DFT results

Q: What does DFT (PBE) give for HfNb2VC4 [R3m]?
A: The volume per atom is 11.0 Å3/atom.

In the lab, NbC (Fm-3m) shows a volume of 11.16 Å³/atom (diffraction).
Task: estimate the DFT (PBE) result for rock-salt NbC.
Answer: volume per atom 11.2 Å3/atom